Relaxed structures from a DFT study of Pb on Sc's site in Sc2O3 (Ia-3)

They can include metastable forms and reference structures, such as a clean host or a free molecule. Learned potentials proposed many of the starting structures, and made any amorphous part.

A periodic cell (O48PbSc31, charge +1), relaxed in r2SCAN with forces of up to 0.21 eV/Å left:
80
Lattice="0 0 -9.8336 0 9.8336 0 9.8336 0 0" pbc="T T T"
Sc 2.476 2.824 -9.827
Sc 2.508 7.69 -9.825
O 3.513 1.287 -8.895
O 6.304 3.634 -8.897
O 1.391 6.199 -8.887
O 8.408 8.539 -8.869
O 8.864 1.423 -8.542
O 0.94 3.514 -8.549
O 5.85 6.309 -8.547
O 3.98 8.439 -8.544
O 6.199 0.949 -8.444
O 3.627 3.979 -8.444
O 8.54 5.854 -8.441
O 1.293 8.864 -8.414
Sc 4.911 2.459 -7.722
Sc 9.822 7.326 -7.692
Sc 2.821 0.009 -7.358
Sc 2.112 4.912 -7.376
Sc 7.019 4.918 -7.37
Sc 7.69 0.011 -7.329
Sc 0.008 2.479 -7.012
Sc 4.913 7.367 -7.021
O 1.284 0.941 -6.322
O 8.545 3.983 -6.311
O 3.625 5.855 -6.311
O 6.198 8.894 -6.308
O 3.977 1.391 -6.207
O 5.853 3.524 -6.209
O 0.936 6.305 -6.2
O 8.882 8.441 -6.202
O 8.438 1.291 -5.856
O 1.391 3.629 -5.857
O 6.309 6.207 -5.858
O 3.523 8.546 -5.855
Sc -0.001 -0.001 -4.919
Sc 4.916 0 -4.92
Sc 2.457 2.114 -4.924
Sc 7.367 2.813 -4.922
Sc 4.917 4.918 -4.92
Sc 9.832 4.916 -4.918
Sc 2.465 7.02 -4.917
Sc 7.373 7.719 -4.914
O 6.308 1.288 -3.984
O 3.525 3.627 -3.982
O 8.44 6.203 -3.983
O 1.394 8.541 -3.981
O 0.948 1.393 -3.636
O 8.893 3.528 -3.636
O 3.977 6.308 -3.628
O 5.853 8.442 -3.633
O 3.634 0.939 -3.532
O 6.205 3.977 -3.527
O 1.287 5.851 -3.527
O 8.546 8.893 -3.516
Sc 4.918 2.464 -2.814
Sc 9.821 7.354 -2.829
Sc 2.811 4.912 -2.468
Sc 7.717 4.923 -2.462
Sc 2.143 9.824 -2.511
Sc 7.007 9.823 -2.481
Sc 0.01 2.507 -2.146
Sc 4.922 7.375 -2.118
O 8.538 0.968 -1.426
O 1.289 3.981 -1.396
O 6.201 5.853 -1.395
O 3.632 8.883 -1.395
O 5.853 1.395 -1.293
O 3.981 3.526 -1.29
O 8.892 6.319 -1.289
O 0.967 8.41 -1.298
O 1.423 1.293 -0.971
O 8.439 3.634 -0.954
O 3.528 6.198 -0.942
O 6.319 8.546 -0.943
Pb 0 0.002 -0.001
Sc 4.915 0 -0.004
Sc 7.326 2.144 -0.013
Sc 4.917 4.916 -0.001
Sc 9.831 4.915 -0.001
Sc 7.355 7.006 -0.013

A periodic cell (O48PbSc31, charge -1), relaxed in r2SCAN:
80
Lattice="0 0 -9.8336 0 9.8336 0 9.8336 0 0" pbc="T T T"
Sc 7.359 7.006 -9.804
Sc 2.502 7.663 -9.8
O 3.478 1.275 -8.897
O 6.278 3.635 -8.9
O 1.398 6.144 -8.895
O 8.242 8.429 -8.661
O 0.938 3.48 -8.56
O 5.838 6.283 -8.531
O 4.044 8.436 -8.54
O 6.144 0.94 -8.437
O 8.672 1.575 -8.443
O 3.626 3.978 -8.447
O 8.538 5.79 -8.438
O 1.39 8.672 -8.261
Sc 4.889 2.445 -7.734
Sc 9.797 7.334 -7.664
Sc 2.102 4.892 -7.389
Sc 7.011 4.898 -7.375
Sc 2.82 9.8 -7.367
Sc 7.662 0.036 -7.332
Sc 9.801 2.469 -7.014
Sc 4.937 7.374 -7.014
O 1.274 0.938 -6.357
O 8.528 3.992 -6.289
O 3.631 5.845 -6.321
O 6.199 8.899 -6.279
O 3.976 1.386 -6.21
O 5.841 3.515 -6.205
O 0.933 6.279 -6.201
O 8.895 8.435 -6.141
O 1.387 3.626 -5.858
O 8.435 1.297 -5.792
O 6.319 6.204 -5.845
O 3.546 8.528 -5.845
Sc -0.001 0 -4.918
Sc 4.914 0 -4.92
Sc 2.445 2.102 -4.946
Sc 7.372 2.824 -4.899
Sc 4.916 4.917 -4.917
Sc 9.832 4.916 -4.921
Sc 2.46 7.011 -4.939
Sc 7.387 7.732 -4.892
O 6.282 1.305 -3.995
O 3.512 3.631 -3.994
O 8.444 6.205 -3.982
O 1.398 8.539 -4.048
O 0.939 1.398 -3.692
O 3.633 0.935 -3.557
O 8.899 3.556 -3.637
O 1.303 5.838 -3.553
O 3.99 6.32 -3.632
O 5.853 8.447 -3.629
O 6.201 3.988 -3.515
O 8.557 8.895 -3.477
Sc 4.894 2.46 -2.824
Sc 0.032 7.36 -2.829
Sc 7.007 0.033 -2.475
Sc 2.822 4.937 -2.462
Sc 2.172 9.796 -2.502
Sc 7.729 4.942 -2.45
Sc 0.037 2.503 -2.173
Sc 4.942 7.388 -2.104
O 8.428 1.178 -1.594
O 1.295 4.044 -1.399
O 6.205 5.854 -1.391
O 1.174 8.243 -1.407
O 3.694 8.897 -1.398
O 5.786 1.4 -1.296
O 3.99 3.548 -1.306
O 8.893 6.356 -1.279
O 1.576 1.393 -1.164
O 8.435 3.695 -0.94
O 3.555 6.199 -0.936
O 6.357 8.558 -0.941
Sc 4.918 0 -0.001
Sc 7.332 2.173 -0.039
Sc 2.47 2.822 -0.034
Sc 0 4.918 -0.002
Sc 4.915 4.915 -0.002
Pb 9.818 9.818 -0.018

A periodic cell (O48PbSc31, atomic moments summing to 0.9 μB), relaxed in r2SCAN:
80
Lattice="0 0 -9.8336 0 9.8336 0 9.8336 0 0" pbc="T T T"
Sc 7.355 7.005 -9.826
Sc 2.507 7.673 -9.813
O 3.493 1.28 -8.897
O 6.289 3.636 -8.898
O 1.396 6.168 -8.89
O 8.319 8.479 -8.754
O 0.938 3.495 -8.555
O 8.754 1.509 -8.485
O 5.843 6.296 -8.539
O 4.014 8.435 -8.542
O 6.168 0.944 -8.438
O 3.627 3.981 -8.445
O 8.538 5.819 -8.439
O 1.35 8.754 -8.327
Sc 4.898 2.453 -7.728
Sc 9.81 7.326 -7.676
Sc 2.108 4.9 -7.382
Sc 7.012 4.909 -7.371
Sc 2.826 9.821 -7.362
Sc 7.672 0.023 -7.328
Sc 9.822 2.474 -7.009
Sc 4.925 7.37 -7.016
O 1.28 0.938 -6.342
O 8.535 3.988 -6.299
O 3.628 5.849 -6.317
O 6.197 8.895 -6.292
O 3.979 1.388 -6.209
O 5.846 3.519 -6.208
O 0.936 6.291 -6.2
O 8.888 8.435 -6.17
O 1.388 3.628 -5.856
O 8.434 1.295 -5.822
O 6.314 6.205 -5.849
O 3.536 8.536 -5.848
Sc 4.915 0 -4.92
Sc 9.832 0 -4.92
Sc 2.453 2.107 -4.938
Sc 7.368 2.821 -4.911
Sc 4.915 4.917 -4.918
Sc 9.833 4.916 -4.92
Sc 2.463 7.013 -4.927
Sc 7.379 7.726 -4.902
O 6.295 1.298 -3.991
O 3.516 3.628 -3.99
O 8.443 6.205 -3.982
O 1.396 8.54 -4.017
O 0.944 1.397 -3.668
O 8.896 3.542 -3.638
O 3.985 6.315 -3.631
O 5.852 8.445 -3.63
O 3.634 0.938 -3.546
O 6.203 3.984 -3.521
O 1.296 5.843 -3.54
O 8.552 8.895 -3.496
Sc 4.905 2.464 -2.823
Sc 0.01 7.357 -2.83
Sc 7.004 0.012 -2.479
Sc 2.82 4.925 -2.466
Sc 7.723 4.932 -2.457
Sc 2.16 9.81 -2.51
Sc 0.023 2.507 -2.162
Sc 4.933 7.38 -2.111
O 8.478 1.083 -1.515
O 1.293 4.013 -1.4
O 6.204 5.852 -1.392
O 1.081 8.321 -1.357
O 3.666 8.89 -1.399
O 5.817 1.398 -1.296
O 3.987 3.536 -1.299
O 8.893 6.338 -1.284
O 1.509 1.351 -1.081
O 8.435 3.666 -0.947
O 3.542 6.198 -0.94
O 6.339 8.553 -0.942
Sc 4.916 0 -0.002
Sc 7.324 2.16 -0.025
Sc 2.475 2.827 -0.013
Sc -0.001 4.917 -0.002
Sc 4.914 4.916 -0.002
Pb 9.829 9.829 -0.007

A periodic cell (O48PbSc31, charge +1), relaxed in r2SCAN with forces of up to 0.29 eV/Å left:
80
Lattice="0 0 -9.8336 0 9.8336 0 9.8336 0 0" pbc="T T T"
O 3.541 1.307 -8.939
O 6.315 3.634 -8.901
O 1.384 6.205 -8.899
O 8.437 8.542 -8.896
O 8.895 1.391 -8.551
O 3.977 8.411 -8.551
O 0.94 3.524 -8.548
O 3.63 3.982 -8.451
O 5.853 6.316 -8.543
O 1.264 8.881 -8.459
O 6.201 0.938 -8.449
O 8.539 5.849 -8.442
Sc 4.95 2.494 -7.747
Sc 9.805 7.347 -7.719
Pb 2.792 -0.001 -7.376
Sc 7.723 0 -7.379
Sc 2.11 4.917 -7.378
Sc 7.027 4.916 -7.378
Sc 9.804 2.488 -7.038
Sc 4.949 7.339 -7.005
O 1.264 0.955 -6.296
O 8.539 3.985 -6.311
O 3.629 5.849 -6.305
O 6.202 8.894 -6.309
O 3.977 1.423 -6.203
O 5.853 3.52 -6.211
O 0.94 6.311 -6.207
O 8.894 8.443 -6.204
O 8.438 1.291 -5.859
O 1.383 3.63 -5.856
O 6.316 6.199 -5.855
O 3.541 8.527 -5.816
Sc 4.953 0.006 -4.884
Sc 2.444 2.143 -4.871
Sc 7.378 2.812 -4.916
Sc 4.917 4.913 -4.916
Sc 9.829 4.918 -4.916
Sc 2.446 7.005 -4.9
Sc 7.38 7.719 -4.918
Sc 9.805 9.827 -4.892
O 6.316 1.288 -3.973
O 3.524 3.632 -3.974
O 8.439 6.206 -3.979
O 1.387 8.547 -3.985
O 0.937 1.398 -3.629
O 8.894 3.524 -3.632
O 3.979 6.304 -3.63
O 5.856 8.446 -3.634
O 3.632 0.951 -3.522
O 6.203 3.975 -3.527
O 1.287 5.852 -3.522
O 8.54 8.892 -3.52
Sc 4.922 2.466 -2.799
Sc 9.83 7.368 -2.812
Sc 2.112 0.002 -2.463
Sc 7.031 0 -2.459
Sc 2.81 4.916 -2.461
Sc 7.721 4.918 -2.461
Sc 9.831 2.466 -2.11
Sc 4.921 7.369 -2.123
O 8.541 0.942 -1.402
O 1.286 3.982 -1.399
O 6.202 5.859 -1.394
O 3.63 8.885 -1.4
O 5.856 1.39 -1.287
O 3.979 3.529 -1.29
O 8.895 6.308 -1.29
O 0.937 8.438 -1.294
O 1.385 1.284 -0.935
O 8.44 3.628 -0.944
O 3.523 6.202 -0.948
O 6.316 8.544 -0.948
Sc 2.444 7.691 -0.05
Sc 9.804 0.007 -0.029
Sc 7.382 2.114 -0.003
Sc 2.443 2.828 -0.022
Sc 4.917 4.922 -0.006
Sc 9.828 4.916 -0.004
Sc 7.379 7.021 -0.006
Sc 4.953 9.828 -0.038

A periodic cell (O48PbSc31, charge -1), relaxed in r2SCAN:
80
Lattice="0 0 -9.8336 0 9.8336 0 9.8336 0 0" pbc="T T T"
Sc 7.363 2.085 -9.825
Sc -0.001 4.892 -9.832
Sc 4.91 4.91 -9.826
O 3.688 1.401 -9.096
O 6.312 3.609 -8.893
O 1.39 6.14 -8.909
O 8.351 8.517 -8.886
O 4.061 8.252 -8.671
O 1.118 8.714 -8.601
O 8.898 1.371 -8.546
O 0.933 3.497 -8.534
O 8.537 5.812 -8.457
O 5.879 6.266 -8.534
O 6.213 0.916 -8.432
O 3.625 3.995 -8.434
Sc 4.927 2.456 -7.736
Sc 9.778 7.325 -7.731
Sc 2.103 4.911 -7.369
Sc 7.01 4.913 -7.371
Pb 2.721 9.827 -7.372
Sc 7.718 9.826 -7.369
Sc 9.777 2.494 -7.008
Sc 4.926 7.364 -7.005
O 8.538 4.012 -6.286
O 3.625 5.828 -6.304
O 6.212 8.903 -6.308
O 5.879 3.559 -6.209
O 0.932 6.325 -6.205
O 8.897 8.447 -6.193
O 1.117 1.102 -6.14
O 4.063 1.569 -6.069
O 8.349 1.304 -5.855
O 1.391 3.681 -5.831
O 6.31 6.212 -5.845
O 3.69 8.419 -5.643
Sc 4.93 0.028 -4.899
Sc 9.776 0.036 -4.871
Sc 2.44 2.148 -4.871
Sc 7.358 2.828 -4.904
Sc -0.001 4.928 -4.908
Sc 4.91 4.911 -4.913
Sc 2.467 7.004 -4.895
Sc 7.362 7.735 -4.914
O 3.519 3.644 -3.954
O 8.423 6.205 -3.978
O 1.367 8.556 -4.021
O 6.324 1.305 -3.942
O 8.898 3.523 -3.615
O 3.986 6.283 -3.611
O 5.865 8.443 -3.617
O 3.62 0.951 -3.487
O 0.925 1.389 -3.549
O 6.199 3.983 -3.514
O 1.282 5.855 -3.506
O 8.523 8.889 -3.505
Sc 4.915 2.454 -2.792
Sc 9.824 7.375 -2.831
Sc 2.809 4.909 -2.453
Sc 7.728 4.908 -2.454
Sc 2.095 9.828 -2.453
Sc 7.007 9.828 -2.453
Sc 9.823 2.446 -2.076
Sc 4.915 7.366 -2.115
O 8.522 0.932 -1.401
O 1.283 3.963 -1.399
O 6.199 5.835 -1.394
O 0.924 8.433 -1.358
O 3.62 8.871 -1.419
O 5.864 1.379 -1.288
O 3.986 3.535 -1.294
O 8.897 6.294 -1.293
O 3.519 6.175 -0.952
O 6.323 8.516 -0.963
O 1.369 1.266 -0.885
O 8.423 3.615 -0.929
Sc 2.468 2.817 -0.009
Sc 7.358 6.995 -0.006
Sc 2.442 7.672 -0.037
Sc 4.93 9.793 -0.008
Sc 9.777 9.784 -0.035

A periodic cell (O48PbSc31, atomic moments summing to 0.9 μB), relaxed in r2SCAN with forces of up to 0.12 eV/Å left:
80
Lattice="0 0 -9.8336 0 9.8336 0 9.8336 0 0" pbc="T T T"
O 3.626 1.361 -9.025
O 6.315 3.625 -8.901
O 1.388 6.179 -8.907
O 8.396 8.533 -8.894
O 8.899 1.385 -8.553
O 4.025 8.324 -8.621
O 0.94 3.516 -8.546
O 8.541 5.834 -8.453
O 5.874 6.292 -8.541
O 1.191 8.808 -8.527
O 6.21 0.93 -8.446
O 3.632 3.991 -8.448
Sc 4.943 2.478 -7.741
Sc 9.795 7.34 -7.727
Pb 2.763 0.001 -7.377
Sc 7.721 -0.001 -7.378
Sc 2.112 4.917 -7.378
Sc 7.023 4.917 -7.378
Sc 9.794 2.494 -7.029
Sc 4.941 7.353 -7.011
O 8.542 4.001 -6.3
O 3.631 5.838 -6.307
O 6.21 8.901 -6.311
O 1.191 1.028 -6.226
O 5.874 3.543 -6.213
O 0.94 6.319 -6.21
O 8.9 8.45 -6.202
O 4.024 1.51 -6.132
O 8.396 1.3 -5.862
O 6.316 6.208 -5.853
O 1.388 3.656 -5.848
O 3.626 8.475 -5.73
Sc 4.945 0.023 -4.896
Sc 9.791 0.02 -4.884
Sc 2.443 2.151 -4.872
Sc 7.371 2.82 -4.913
Sc 0.001 4.925 -4.914
Sc 4.917 4.912 -4.92
Sc 2.46 7.008 -4.903
Sc 7.376 7.73 -4.92
O 6.323 1.299 -3.958
O 3.525 3.641 -3.965
O 8.434 6.208 -3.982
O 1.378 8.554 -4.006
O 0.932 1.399 -3.595
O 8.897 3.528 -3.628
O 3.985 6.294 -3.624
O 5.864 8.449 -3.632
O 3.627 0.955 -3.506
O 6.204 3.982 -3.523
O 1.287 5.859 -3.519
O 8.535 8.892 -3.517
Sc 4.923 2.461 -2.797
Sc 9.828 7.374 -2.823
Sc 2.104 0.002 -2.462
Sc 7.024 0.001 -2.46
Sc 2.808 4.916 -2.461
Sc 7.727 4.917 -2.46
Sc 9.828 2.461 -2.099
Sc 4.922 7.373 -2.125
O 8.535 0.943 -1.405
O 1.286 3.975 -1.403
O 6.203 5.851 -1.398
O 3.626 8.88 -1.417
O 5.864 1.385 -1.29
O 3.985 3.538 -1.296
O 8.898 6.305 -1.294
O 0.933 8.436 -1.326
O 3.524 6.193 -0.957
O 6.323 8.534 -0.963
O 1.376 1.279 -0.915
O 8.434 3.626 -0.94
Sc 7.376 2.104 -0.001
Sc 2.458 2.825 -0.02
Sc -0.001 4.909 -0.006
Sc 4.917 4.922 -0.001
Sc 7.372 7.013 -0.01
Sc 2.443 7.685 -0.048
Sc 4.943 9.811 -0.026
Sc 9.79 9.814 -0.036

A periodic cell (O96PbSc63, charge +1), relaxed in r2SCAN:
160
Lattice="-9.8336 -9.8336 0 -9.8336 0 -9.8336 0 -9.8336 -9.8336" pbc="T T T"
O -11.265 -11.138 -18.695
O -13.815 -13.359 -18.382
O -16.037 -15.684 -18.272
Sc -12.649 -14.752 -17.206
Sc -11.976 -9.823 -17.157
Sc -14.757 -12.296 -16.859
Sc -9.818 -7.354 -16.833
O -8.542 -8.894 -16.152
O -16.041 -13.811 -16.146
O -13.468 -10.772 -16.139
O -15.684 -18.271 -16.037
O -13.812 -16.145 -16.041
O -10.783 -11.232 -16.039
O -18.271 -16.037 -15.685
O -13.361 -13.462 -15.689
O -11.228 -8.542 -15.691
Sc -12.296 -16.858 -14.756
Sc -14.752 -14.751 -14.752
Sc -17.206 -12.648 -14.753
Sc -12.295 -11.948 -14.742
Sc -9.831 -9.84 -14.748
Sc -7.373 -7.727 -14.743
O -13.36 -18.381 -13.815
O -16.145 -16.041 -13.812
O -11.227 -13.462 -13.813
O -8.441 -11.124 -13.814
O -13.356 -8.543 -13.816
O -10.772 -16.138 -13.468
O -15.689 -13.36 -13.462
O -13.813 -11.228 -13.464
O -8.897 -8.444 -13.467
O -10.772 -6.311 -13.464
O -13.461 -15.688 -13.361
O -18.382 -13.815 -13.36
O -8.543 -13.816 -13.357
O -11.122 -10.773 -13.358
O -6.204 -8.895 -13.356
Sc -14.752 -17.205 -12.648
Sc -9.831 -12.292 -12.642
Sc -16.858 -14.755 -12.297
Sc -11.948 -14.74 -12.296
Sc -12.641 -9.831 -12.294
Sc -7.725 -9.835 -12.291
Sc -2.835 -9.849 -12.314
Sc -11.94 -4.923 -12.294
Sc -9.824 -17.156 -11.976
Sc -14.741 -12.295 -11.949
Sc -4.924 -12.294 -11.94
Sc -9.833 -7.377 -11.943
O -11.139 -18.694 -11.264
O -8.542 -15.69 -11.228
O -13.463 -13.812 -11.228
O -16.039 -10.782 -11.233
O -6.201 -10.77 -11.225
O -11.123 -8.892 -11.228
O -8.543 -5.854 -11.228
O -10.773 -13.356 -11.122
O -18.695 -11.264 -11.139
O -8.893 -11.227 -11.123
O -13.812 -8.441 -11.125
O -3.977 -8.44 -11.125
O -5.851 -6.31 -11.125
O -10.773 -3.514 -11.125
O -11.233 -16.039 -10.783
O -16.139 -13.467 -10.772
O -6.311 -13.462 -10.772
O -13.356 -11.122 -10.774
O -3.516 -11.125 -10.774
O -8.44 -8.545 -10.776
O -11.224 -6.201 -10.771
Sc -7.354 -16.832 -9.819
Sc -9.841 -14.748 -9.831
Sc -12.293 -12.64 -9.831
Sc -17.156 -11.976 -9.824
Sc -7.377 -11.942 -9.833
Sc -14.748 -9.831 -9.841
Sc -9.834 -9.833 -9.834
Sc -4.92 -9.836 -9.827
Sc -12.29 -7.725 -9.835
Sc -2.511 -7.691 -9.844
Sc -7.375 -7.027 -9.838
Sc -9.827 -4.92 -9.837
Sc -4.917 -4.917 -9.834
Sc -12.314 -2.835 -9.849
O -8.444 -13.466 -8.897
O -11.228 -11.122 -8.893
O -16.151 -8.542 -8.894
O -6.311 -8.545 -8.894
O -13.356 -6.204 -8.896
O -3.529 -6.199 -8.896
O -8.435 -3.628 -8.886
O -8.894 -16.152 -8.543
O -13.816 -13.357 -8.543
O -15.691 -11.227 -8.543
O -5.855 -11.226 -8.543
O -10.775 -8.439 -8.545
O -0.973 -8.403 -8.529
O -8.895 -6.311 -8.547
O -11.125 -13.812 -8.441
O -8.545 -10.775 -8.441
O -13.467 -8.897 -8.444
O -3.629 -8.885 -8.435
O -6.205 -5.855 -8.441
O -11.125 -3.976 -8.44
O -8.529 -0.973 -8.404
Sc -9.835 -12.29 -7.725
Sc -14.744 -7.373 -7.728
Sc -4.927 -7.372 -7.72
Sc -9.843 -2.511 -7.691
Sc -7.728 -14.743 -7.374
Sc -16.833 -9.817 -7.354
Sc -11.942 -9.832 -7.377
Sc -7.027 -9.835 -7.375
Sc -7.719 -4.927 -7.373
Sc -2.809 -4.912 -7.372
Sc -9.836 -7.374 -7.027
Sc -4.916 -2.462 -7.02
O -13.463 -10.772 -6.312
O -8.546 -8.893 -6.311
O -11.124 -5.851 -6.312
O -1.285 -5.852 -6.308
O -6.206 -3.978 -6.307
O -8.895 -13.356 -6.205
O -10.771 -11.223 -6.201
O -5.855 -8.439 -6.205
O -3.979 -6.307 -6.206
O -8.896 -3.529 -6.2
O -6.311 -11.124 -5.852
O -11.227 -8.542 -5.855
O -8.44 -6.205 -5.856
O -3.522 -3.626 -5.857
O -6.308 -1.285 -5.853
Sc -12.294 -11.94 -4.925
Sc -9.836 -9.827 -4.921
Sc -4.917 -9.834 -4.917
Sc -7.372 -7.719 -4.926
Sc -2.462 -7.019 -4.916
Sc -9.834 -4.917 -4.917
Sc -4.916 -4.915 -4.916
Sc 0 -4.916 -4.917
Sc -7.371 -2.808 -4.913
Sc -4.917 0 -4.917
O -8.44 -11.125 -3.977
O -6.307 -6.205 -3.979
O -1.396 -3.63 -3.983
O -8.885 -8.435 -3.629
O -5.856 -3.521 -3.627
O -3.983 -1.396 -3.631
O -11.125 -10.773 -3.516
O -6.199 -8.896 -3.529
O -3.626 -5.856 -3.523
Sc -9.849 -12.313 -2.836
Sc -4.911 -7.371 -2.808
Sc -7.691 -9.843 -2.511
Sc -7.019 -4.915 -2.463
O -3.631 -3.982 -1.396
O -5.852 -6.307 -1.286
O -8.402 -8.529 -0.973
Sc -4.917 -4.916 0
Pb 0 0.001 0

A periodic cell (O96PbSc63, charge -1), relaxed in r2SCAN:
160
Lattice="-9.8336 -9.8336 0 -9.8336 0 -9.8336 0 -9.8336 -9.8336" pbc="T T T"
O -11.436 -11.24 -18.492
O -13.834 -13.38 -18.368
O -16.028 -15.685 -18.269
Sc -12.653 -14.765 -17.206
Sc -12.001 -9.79 -17.165
Sc -14.743 -12.291 -16.854
Sc -9.856 -7.356 -16.843
O -8.55 -8.885 -16.161
O -16.032 -13.818 -16.146
O -13.475 -10.767 -16.114
O -15.685 -18.269 -16.029
O -13.819 -16.147 -16.032
O -10.761 -11.222 -15.971
O -18.269 -16.029 -15.686
O -13.349 -13.457 -15.685
O -11.216 -8.536 -15.619
Sc -17.206 -12.652 -14.765
Sc -7.379 -7.723 -14.756
Sc -12.291 -16.853 -14.743
Sc -14.743 -14.743 -14.743
Sc -12.284 -11.934 -14.732
Sc -9.827 -9.828 -14.743
O -13.38 -18.368 -13.834
O -16.146 -16.032 -13.819
O -11.218 -13.45 -13.808
O -8.428 -11.122 -13.806
O -13.36 -8.539 -13.807
O -10.766 -16.113 -13.476
O -15.684 -13.349 -13.458
O -13.808 -11.218 -13.451
O -8.885 -8.43 -13.459
O -10.77 -6.305 -13.454
O -18.368 -13.834 -13.38
O -8.539 -13.807 -13.36
O -6.213 -8.896 -13.362
O -13.457 -15.685 -13.35
O -11.114 -10.764 -13.331
Sc -14.764 -17.206 -12.652
Sc -9.827 -12.285 -12.639
Sc -16.852 -14.742 -12.292
Sc -11.934 -14.731 -12.284
Sc -12.638 -9.827 -12.286
Sc -7.723 -9.832 -12.292
Sc -2.829 -9.809 -12.316
Sc -11.943 -4.91 -12.288
Sc -9.789 -17.165 -12.002
Sc -14.73 -12.284 -11.934
Sc -4.91 -12.288 -11.943
Sc -9.833 -7.373 -11.942
O -11.24 -18.49 -11.436
O -8.535 -15.618 -11.216
O -13.45 -13.808 -11.218
O -18.491 -11.435 -11.241
O -15.97 -10.761 -11.222
O -6.205 -10.781 -11.236
O -11.119 -8.889 -11.223
O -8.543 -5.859 -11.238
O -10.764 -13.33 -11.114
O -8.889 -11.223 -11.119
O -13.805 -8.428 -11.122
O -4.05 -8.449 -11.13
O -5.859 -6.304 -11.127
O -10.781 -3.502 -11.117
O -11.221 -15.97 -10.761
O -16.113 -13.475 -10.766
O -6.305 -13.454 -10.77
O -13.33 -11.114 -10.764
O -3.502 -11.117 -10.782
O -8.442 -8.546 -10.776
O -11.235 -6.206 -10.782
Sc -7.356 -16.843 -9.857
Sc -2.499 -7.664 -9.877
Sc -9.828 -14.743 -9.827
Sc -12.285 -12.638 -9.826
Sc -17.165 -12.001 -9.791
Sc -7.373 -11.942 -9.834
Sc -14.743 -9.827 -9.829
Sc -9.832 -9.832 -9.833
Sc -4.921 -9.839 -9.837
Sc -12.291 -7.724 -9.832
Sc -7.379 -7.027 -9.84
Sc -9.837 -4.922 -9.839
Sc -4.915 -4.916 -9.834
Sc -12.315 -2.83 -9.809
O -8.43 -13.459 -8.885
O -11.223 -11.119 -8.889
O -6.334 -8.551 -8.901
O -16.162 -8.55 -8.885
O -13.362 -6.213 -8.896
O -3.55 -6.191 -8.899
O -8.444 -3.692 -8.903
O -8.885 -16.162 -8.55
O -8.901 -6.335 -8.552
O -13.807 -13.361 -8.54
O -15.619 -11.216 -8.536
O -5.859 -11.237 -8.543
O -10.776 -8.442 -8.546
O -11.122 -13.805 -8.428
O -8.546 -10.776 -8.443
O -13.459 -8.885 -8.43
O -3.692 -8.903 -8.444
O -1.158 -8.25 -8.441
O -6.214 -5.857 -8.448
O -11.13 -4.051 -8.45
O -8.441 -1.159 -8.249
Sc -9.832 -12.292 -7.723
Sc -14.756 -7.379 -7.723
Sc -4.934 -7.381 -7.732
Sc -9.877 -2.5 -7.664
Sc -7.723 -14.756 -7.379
Sc -16.843 -9.856 -7.356
Sc -11.942 -9.833 -7.373
Sc -7.027 -9.838 -7.38
Sc -7.732 -4.934 -7.382
Sc -2.812 -4.922 -7.374
Sc -9.839 -7.38 -7.027
Sc -4.903 -2.459 -7.014
O -13.454 -10.77 -6.305
O -8.552 -8.901 -6.334
O -11.126 -5.859 -6.305
O -1.297 -5.836 -6.291
O -6.209 -3.981 -6.316
O -8.896 -13.362 -6.213
O -10.781 -11.235 -6.206
O -5.857 -8.447 -6.215
O -3.981 -6.316 -6.209
O -8.899 -3.55 -6.191
O -6.305 -11.127 -5.859
O -11.238 -8.543 -5.859
O -8.448 -6.215 -5.858
O -3.52 -3.633 -5.848
O -6.29 -1.298 -5.837
Sc -12.288 -11.943 -4.911
Sc -9.839 -9.837 -4.922
Sc -4.916 -9.833 -4.916
Sc -7.381 -7.731 -4.934
Sc -2.459 -7.014 -4.903
Sc -9.833 -4.915 -4.917
Sc -4.922 -4.923 -4.923
Sc 0 -4.918 -4.918
Sc -7.374 -2.812 -4.923
Sc -4.918 0 -4.918
O -8.449 -11.129 -4.051
O -6.316 -6.209 -3.981
O -1.398 -3.639 -3.984
O -8.902 -8.445 -3.693
O -6.191 -8.899 -3.551
O -5.848 -3.52 -3.634
O -3.984 -1.398 -3.64
O -11.116 -10.781 -3.503
O -3.633 -5.848 -3.521
Sc -9.808 -12.315 -2.83
Sc -4.922 -7.374 -2.812
Sc -7.664 -9.877 -2.5
Sc -7.013 -4.903 -2.46
O -3.64 -3.984 -1.398
O -5.836 -6.29 -1.298
O -8.248 -8.441 -1.159
Sc -4.917 -4.918 0
Pb -0.018 -0.019 -0.019
